Computed values

1. HfZrGe2O8 (space group I-4m2): RPBE harmonic average of the effective mass of holes over crystal directions 2.507 mₑ
2. ordered Sn$_{0.1}$Ge$_{0.1}$Si$_{0.8}$C (space group Pm, No. 6): revPBE harmonic average of the effective mass of holes over crystal directions 0.629 mₑ
3. InGaSSe (space group R3m), sheet, 2 layers: PBE+D3 (remark: doubtful) harmonic average of the effective mass of holes over crystal directions 3.060 mₑ
4. HfSnS$_{4}$ (space group Imma, No. 74): vdW-DF harmonic average of the effective mass of holes over crystal directions 0.358 mₑ
5. SnGeSi2O8 (space group Imm2): PBEsol harmonic average of the effective mass of holes over crystal directions 1.314 mₑ, arithmetic mean of the Voigt and Reuss shear moduli 127.6 GPa, isotropic Young's modulus in the Voigt–Reuss–Hill (VRH) scheme 324.5 GPa, frequency of the highest optical mode at Γ in the computed cell 880.6 cm-1
6. LaBiAl$_{2}$O$_{6}$ (space group R3, No. 146): PBE+D3 harmonic average of the effective mass of holes over crystal directions 2.043 mₑ
7. Ca3ZnF8 (space group Pm-3m): rSCAN harmonic average of the effective mass of holes over crystal directions 3.002 mₑ
8. NaAgCl$_{2}$ (space group P4/mmm, No. 123): r2SCAN harmonic average of the effective mass of holes over crystal directions 0.685 mₑ
9. In5P3As2 (space group R3m): PBEsol (remark: doubtful: the gap is so narrow that the bands may be inverted) harmonic average of the effective mass of holes over crystal directions 0.053 mₑ
10. ZrSnSi$_{2}$O$_{8}$ (space group I-4m2, No. 119): PBE harmonic average of the effective mass of holes over crystal directions 2.389 mₑ
11. Ga8Se5Te3, sheet: PBEsol harmonic average of the effective mass of holes over crystal directions 0.219 mₑ
12. SnHfGeSiO8 (space group P2): PBE (remark: doubtful) harmonic average of the effective mass of holes over crystal directions 2.145 mₑ
13. NaYSeS (space group Cm, No. 8): r2SCAN harmonic average of the effective mass of holes over crystal directions 0.574 mₑ, frequency of the highest optical mode at Γ in the computed cell 258.8 cm-1, NaYS$_{2}$–NaYSe$_{2}$ mixing energy (R-3m endmembers as reference) 5.681 meV/atom
14. ordered Sc$_{0.5}$In$_{0.5}$N (space group P4/mmm, No. 123): revPBE (remark: doubtful) harmonic average of the effective mass of holes over crystal directions 0.514 mₑ
15. ordered Sn$_{0.75}$Ge$_{0.25}$SSe (space group P3m1, No. 156), nanosheet, thickness of 2 layers: PBE+D3(BJ) (remark: doubtful) harmonic average of the effective mass of holes over crystal directions 0.405 mₑ
16. rhombohedral Bi2Se3 (space group R-3m), sheet, 2 layers: r²SCAN+D3(BJ) harmonic average of the effective mass of holes over crystal directions 3.697 mₑ
17. ordered ScAl$_{0.5}$Ga$_{0.5}$O$_{3}$ (space group R3, No. 146): PBE (remark: doubtful) harmonic average of the effective mass of holes over crystal directions 1.313 mₑ
18. ZrTiN2O (space group Cc): r²SCAN+rVV10 harmonic average of the effective mass of holes over crystal directions 1.785 mₑ
19. rhombohedral WS$_{2}$: PBE harmonic average of the effective mass of holes over crystal directions 0.668 mₑ; vs experiment: WS2 (single layer, P63/mmc): hole mass = 0.39 m_e (monolayer, film, 300 K, parabolic fit of ARPES bands)
20. YSc$_{2}$AlN$_{4}$ (space group Cmmm, No. 65): TPSS (remark: doubtful: the gap is so narrow that the bands may be inverted) harmonic average of the effective mass of holes over crystal directions 0.359 mₑ
21. AlVC$_{2}$ (space group P6$_{3}$mc, No. 186): revPBE (remark: doubtful) harmonic average of the effective mass of holes over crystal directions 1.285 mₑ
22. ordered GeTe$_{0.75}$Se$_{0.25}$ (space group R3m, No. 160): PBE harmonic average of the effective mass of holes over crystal directions 0.086 mₑ, GeTe–GeSe mixing energy (R3m endmembers as reference) 9.393 meV/atom
23. 2H ε-GaSe, nanosheet, 1-layer slab: PBE+D3 harmonic average of the effective mass of holes over crystal directions 2.989 mₑ
24. ordered Na$_{0.5}$Li$_{0.5}$Ta$_{0.25}$Nb$_{0.75}$O$_{3}$ (space group R3, No. 146): LDA harmonic average of the effective mass of holes over crystal directions 2.429 mₑ, arithmetic mean of the Voigt and Reuss shear moduli 70.79 GPa, isotropic Young's modulus in the Voigt–Reuss–Hill (VRH) scheme 177.8 GPa, single-crystal elastic constant C11 217.3 GPa, single-crystal elastic constant C12 60.30 GPa, single-crystal elastic constant C13 76.55 GPa